We ran rVV10 on Bi substituting for Ta in HfZrTaS6 (space group P3m1) (1 in 4) and found that its DOS within ~0.4 eV of EF is 0.224 states/eV per atom.
We ran r2SCAN on the (10-10) facet of trigonal ordered Sn0.5Ge0.25Si0.25 (space group P-3m1) (14.6 Å film with H-terminated surfaces) and found that its distance between the slab's top and bottom atomic planes, not counting H is 12.76 Å and its shortest distance between non-H atoms is 2.429 Å.
When monoclinic WMgO4 (space group C2/c) is calculated with PET-OMat-S+D3(BJ) (machine-learned potential), the bulk elastic modulus is 56 GPa. In experiments on WMgO4 (wolframite, P2/c), the bulk modulus is 160 GPa (powder, high-pressure x-ray diffraction).
We ran PET-OMat-S (machine-learned potential) on tetragonal GaCu2Ti3 (space group P4/mmm) and found that its ΔEf is -0.20 eV per atom.
When a neutral As-site vacancy in monoclinic La4GeAsS2 (space group P2/m) (32-atom cell, chemical potentials of the pure elements) is calculated with MACE-MPA-0 (machine-learned potential), the E_form is 3.69 eV.
We ran HSE06 on orthorhombic Au3Pd2CuCa6 (space group Cmmm) and found that its DOS within ~0.4 eV of EF is 0.429 states/eV per atom, its Voigt–Reuss–Hill shear modulus is 22.49 GPa, its VRH Young's modulus is 58.34 GPa, its highest Γ-point phonon frequency of the simulation cell is 210.4 1/cm, its mixing energy relative to Ca2PdAu and Ca2CuAu in the P4/mmm structure is -6.017 meV per atom and its Poisson's ratio from the Hill-averaged bulk and shear moduli is 0.297.
When a Lu dopant on a Sc site (site 3 of 3) in monoclinic Sc5AsTe5 (space group C2/m) (site fraction 1/20) is calculated with HISS, the DOS within ~0.4 eV of EF is 0.298 states/eV per atom.
When the (11-20) facet of trigonal Ga2TaTi3C2 (space group P3m1) (thickness t = 4.6 Å) is calculated with r2SCAN, the WF is 3.76 eV.